Computed values

r2SCAN+D3(BJ) gives SrCa2F6 [I4/mmm] (+2% biaxial strain in the (001) plane) a lowest zone-center optical phonon frequency (negative if imaginary) of 99.28 cm-1, an ε∞ (isotropic average) of 2.172, a long-wavelength refractive index n∞ averaged over polarisation directions of 1.474 and a linear birefringence (e-ray index minus o-ray index) of -0.009.
PBEsol gives ScAlIn2O6 [R3] (-1.5% uniaxial strain along [0001]) a volume per atom of 11.1 Å³/atom.
PBEsol predicts that Ca2PbSnO6 [P4/mmm] has a formation energy from the elements of -1.85 eV atom⁻¹.
PBE gives Mg4ZrN4 [P-43m] (+1% biaxial strain in the (001) plane) a volumetric mass density of 3.320 g cm⁻³, an avg. NN distance rNN of 2.129 Å, a minimum first-shell coordination distance d_min of N of 2.113 Å, a first-shell N bond distance (max.) of 2.186 Å and an out-of-plane strain normal to (001) of -0.662 %.
optB88-vdW predicts that In₂NAs [R3m, No. 160] (-1.5% biaxial strain in the (11-20) plane) has a DOS within ~0.2 eV of EF of 0.189 states/eV per atom.
PBE gives W₂CoNi [Pmmm, No. 47] a Poisson's ratio (Voigt–Reuss–Hill average) of 0.307, a speed of sound (longitudinal, polycrystalline) of 5.329 km/s, a polycrystalline transverse sound velocity of 2.814 km/s and a Debye temperature from elastic constants of 395.4 K.
PBEsol predicts that K₃TaNb₂O₉ [Cmmm, No. 65] (-0.8% biaxial strain in the (001) plane) has a first-shell Nb bond distance (max.) of 2.000 Å and an out-of-plane strain normal to (001) of 0.302 %.
PBE predicts that RhNiAl₂ [P4/mmm, No. 123] (-3.6% biaxial strain in the (001) plane) (remark: without LO-TO splitting) has a top zone-centre optical mode of 364 cm-1.
SevenNet-0 (machine-learned potential) predicts that Ga₂PSb [P4/mmm, No. 123] has a volume per atom of 20.5 Å³/atom.
PBEsol predicts that an atomically thin sheet of WAsBr (+0.5% biaxial strain in its plane) has a vacuum work function of 4.43 eV.
PBE+D3(BJ) predicts that In5Ga3Se5S3 [Pm] (+2% biaxial strain in the (001) plane) has a volume per atom of 27.1 Å³/atom.
PBE+D3(BJ) gives SnMgO2 [P21/m] (-1.5% biaxial strain in the (001) plane) a strain energy per atom of 1.285 meV atom⁻¹ and an average in-plane stress (tensile positive) of -0.959 GPa.
PBEsol predicts that PdAu [R-3m] (+2.25% biaxial strain in the (10-10) plane) has a DOS within ~0.2 eV of EF of 0.651 states/eV per atom, an average electron speed at the Fermi level of 5.178 10⁵ m/s, a strain energy per atom of 11.20 meV atom⁻¹ and an average in-plane stress (tensile positive) of 4.886 GPa.
LDA gives Al₂PAs [R3̄m, No. 166] a volume per atom of 16.7 Å³/atom.
PET-MAD-S 1.6+D3(BJ) (machine-learned potential) predicts that β-BiI [C2/m] (+2.4% biaxial strain in the (100) plane) has a strain energy per atom of 3.733 meV atom⁻¹ and an average in-plane stress (tensile positive) of 0.602 GPa.
PET-OMAD-S (machine-learned potential) predicts that Mg₃Na₂P₂S [P4/mmm, No. 123] has a formation energy from the elements of -0.58 eV atom⁻¹.
SevenNet-0+D3(BJ) (machine-learned potential) predicts that ZnO [F-43m] has a volume per atom of 12.1 Å³/atom. Experiment gives ZnO (P63mc) a volume of 11.90 Å³/atom (298 K, diffraction).
optB86b-vdW gives ReCrS₄ [P6̄m2, No. 187] a DOS within ~0.2 eV of EF of 0.663 states/eV per atom.
MACE-MPA-0 (machine-learned potential) predicts that rock-salt NaF [Fm-3m] (+1% biaxial strain in the (001) plane) has a volume per atom of 13.5 Å³/atom. Experiment gives unstrained NaF (Fm-3m) a volume of 12.44 Å³/atom (303 K, diffraction).
PBEsol predicts that an atomically thin sheet of Al₂TeSe (-1% biaxial strain in its plane) has a strain energy per atom of 1.833 meV atom⁻¹ and an average in-plane stress (tensile positive) of -0.859 N/m.
PBE predicts that osbornite (titanium nitride) (+0.5% uniaxial strain along [111]) has a lowest zone-center optical phonon frequency (negative if imaginary) of 501.2 cm-1.
PET-OMAD-S (machine-learned potential) gives BaSrHgP₂ [P3m1, No. 156] a C44 of 25.80 GPa.
MACE-MPA-0 (machine-learned potential) gives Ni₂Al₅ [I4/mmm, No. 139] (-1.2% uniaxial strain along [110]) a volume per atom of 13.9 Å³/atom.
PBEsol gives In₃AlAs₄ [R3m, No. 160] (-0.8% biaxial strain in the (0001) plane) a volume per atom of 26.5 Å³/atom.